| Compound | Symmetry | lab value | Method | Result |
|---|---|---|---|---|
| RbAg2MnCl6 | P-1 | - | r2SCAN+U+rVV10 | average Bader charge of Rb 0.89 e; average Bader charge of Ag 0.73 e; average Bader charge of Mn 1.46 e; average Bader charge of Cl -0.64 e |
| cubic MgTiPtGa | F$\bar{4}$3m, No. 216 | - | DFT-r2SCAN | average volume per atom 15.9 A^3/atom |
| VFe4Zn | F-43m | - | DFT-r2SCAN | lightness in the CIE L*a*b* color space 81; CIELAB a* -1; CIE b* 2; chroma (C*$_{ab}$) 2 |
| orthorhombic Ti$_3$Ru$_4$Ge | Pmmm, No. 47 | - | DFT-r2SCAN | avg. Im ε$_{inter}$ for λ from 800 to 2500 nm 16 |
| orthorhombic VIrPd$_2$ | Ama2, No. 40 | - | DFT-r2SCAN | average Bader charge of V 1.34 e; average Bader charge of Ir -0.61 e; average Bader charge of Pd -0.36 e |
| La2In2Ge | Cmcm | - | DFT-r2SCAN | minimum indium–germanium bond distance d$_{min}$ 2.72 Å; NN In–In separation 2.76 Å; minimum lanthanum–germanium bond distance d$_{min}$ 3.17 Å; minimum lanthanum–indium bond distance d$_{min}$ 3.34 Å |
| orthorhombic LaAg | Pnma, No. 62 | - | DFT-r2SCAN | interband imaginary permittivity ε″ at 3 eV 6.7; interband imaginary permittivity ε″ at 5 eV 3.5 |
| tetragonal Cu$_4$FeSe$_4$ | I$\bar{4}$2m, No. 121 | - | DFT-r2SCAN | net magnetization 0.44 μ_B/atom |
| orthorhombic Ce$_3$Au$_6$Sn$_5$ | Pmmn, No. 59 | - | DFT-r2SCAN | average atomic basin volume of cerium from Bader analysis 22.0 Å3; average atomic basin volume of gold from Bader analysis 24.7 Å3; average atomic basin volume of tin from Bader analysis 22.5 Å3 |
| triclinic C$_{26}$H$_{20}$N$_6$ | P$\bar{1}$, No. 2 | - | r2SCAN+rVV10 | number of 2p electrons per carbon atom in filled states 2.6; VBM-referenced center of mass of the occupied C 2p partial DOS -6.29 eV; number of 1s electrons per hydrogen atom in filled states 0.6; VBM-referenced center of mass of the occupied H 1s partial DOS -7.39 eV; number of 2p electrons per nitrogen atom in filled states 3.2; VBM-referenced center of mass of the occupied N 2p partial DOS -5.05 eV |
| Ni9GaB8 | Cmcm | - | DFT-r2SCAN | g(E$_F$) 0.45 per eV per atom |
| tetragonal Y$_3$Ru$_2$Au | P4/mmm, No. 123 | - | DFT-r2SCAN | bulk modulus K 108 GPa |
| monoclinic HgCdPCl$_2$ | C2/m, No. 12 | - | r2SCAN+rVV10 | average volume per atom 23.5 A^3/atom |
| orthorhombic MgNiRuGa | Pmmm, No. 47 | - | DFT-r2SCAN | formation energy per atom -0.27 eV per atom |
| La3Te2S | P-3m1 | - | r2SCAN+rVV10 | spectral width of the indefinite-permittivity range 0.00 eV; avg. Im ε$_{inter}$ for λ from 800 to 2500 nm 14 |
| monoclinic CsK$_2$Te$_2$ | P2$_1$/m, No. 11 | - | r2SCAN+rVV10 | g(E$_F$) 0.049 per eV per atom |
| tetragonal Ti$_5$AlSn$_2$ | I4/mcm, No. 140 | - | DFT-r2SCAN | NN Al–Al separation 2.57 Å; NN Ti–Ti separation 2.57 Å; minimum titanium–aluminum bond distance d$_{min}$ 2.76 Å; minimum titanium–tin bond distance d$_{min}$ 2.78 Å |
| tetragonal BaPdPtAs$_2$ | I4/mmm, No. 139 | - | DFT-r2SCAN | C$_{abs}$/V of a small sphere in water (400–700 nm) 22 μm²/μm³; C$_{abs}$/V of a small sphere in water (700–1350 nm) 8.0 μm²/μm³ |
| tetragonal TbAsO$_4$ | I4$_1$/amd, No. 141 | - | DFT-r2SCAN | bulk modulus K 144 GPa |
| V3Zn2C | P4132 | - | DFT-r2SCAN | spectral reflectance R(λ) at 450 nm 53 %; spectral reflectance R(λ) at 550 nm 52 %; spectral reflectance R(λ) at 633 nm 55 %; spectral reflectance R(λ) at 650 nm 56 % |
| orthorhombic BaNpS$_3$ | Pnma, No. 62 | - | r2SCAN+rVV10 | average atomic basin volume of barium from Bader analysis 27.4 Å3; average atomic basin volume of neptunium from Bader analysis 18.8 Å3; average atomic basin volume of sulfur from Bader analysis 30.7 Å3 |
| TiRhBa₂O₆ | Fm3̄m, #225 | - | DFT-r2SCAN | minimum titanium–oxygen bond distance d$_{min}$ 1.98 Å; minimum rhodium–oxygen bond distance d$_{min}$ 2.02 Å; minimum barium–oxygen bond distance d$_{min}$ 2.82 Å |
| V2IrAl | F-43m | - | DFT-r2SCAN | g(E$_F$) 0.54 per eV per atom |
| Sr3Cu2Ag4 | C2/m | - | DFT-r2SCAN | lightness in the CIE L*a*b* color space 83; CIELAB a* -4; CIE b* 4; chroma (C*$_{ab}$) 6 |
| NiCuSn2 | P-3m1 | - | DFT-r2SCAN | C$_{abs}$/V of a small sphere in water (400–700 nm) 14 μm²/μm³; C$_{abs}$/V of a small sphere in water (700–1350 nm) 4.6 μm²/μm³ |
| trigonal SrMgCu$_2$Zn$_2$ | P$\bar{3}$m1, No. 164 | - | DFT-r2SCAN | single-crystal elastic constant C11 123 GPa; single-crystal elastic constant C12 43.5 GPa; single-crystal elastic constant C13 27.7 GPa; single-crystal elastic constant C33 88.8 GPa; single-crystal elastic constant C44 19.9 GPa; single-crystal elastic constant C14 2.9 GPa |
| NiAuZn | Cm | - | DFT-r2SCAN | interband imaginary permittivity ε″ at 3 eV 15; interband imaginary permittivity ε″ at 5 eV 6.5 |
| triclinic Ni$_5$Rh$_2$Pd$_2$ | P$\bar{1}$, No. 2 | - | DFT-r2SCAN | intraband plasma frequency 4.91 eV; Fermi velocity v$_F$ (rms) 3.37 ×10⁵ m/s; bulk resistivity × electron mean free path 8.87 ×10⁻¹⁶ Ω m²; lowest plasma frequency ω$_p$ 4.68 eV; plasma frequency along the direction where it is highest 5.15 eV; ρλ product along the best axis 8.35 ×10⁻¹⁶ Ω m² |
| monoclinic Rb$_2$Tl$_3$PuO$_6$ | C2/m, No. 12 | - | DFT-HSE06 | calculated band gap E$_g$ 2.09 eV |
| hexagonal V | P6$_3$/mmc, No. 194 | V (Im-3m): plasma energy = 5.16 eV (Drude fit by eye to infrared optical constants) | DFT-r2SCAN | intraband plasma frequency 2.35 eV; Fermi velocity v$_F$ (rms) 2.31 ×10⁵ m/s; bulk resistivity × electron mean free path 23.7 ×10⁻¹⁶ Ω m²; lowest plasma frequency ω$_p$ 2.08 eV; plasma frequency along the direction where it is highest 2.47 eV; ρλ product along the best axis 21.6 ×10⁻¹⁶ Ω m² |
| monoclinic La$_3$IrC$_4$ | C2/m, No. 12 | - | DFT-r2SCAN | spectral width of the indefinite-permittivity range 0.00 eV; avg. Im ε$_{inter}$ for λ from 800 to 2500 nm 35 |
| In2GaAlS6 | C2/c | - | DFT-r2SCAN | formation energy per atom -0.85 eV per atom |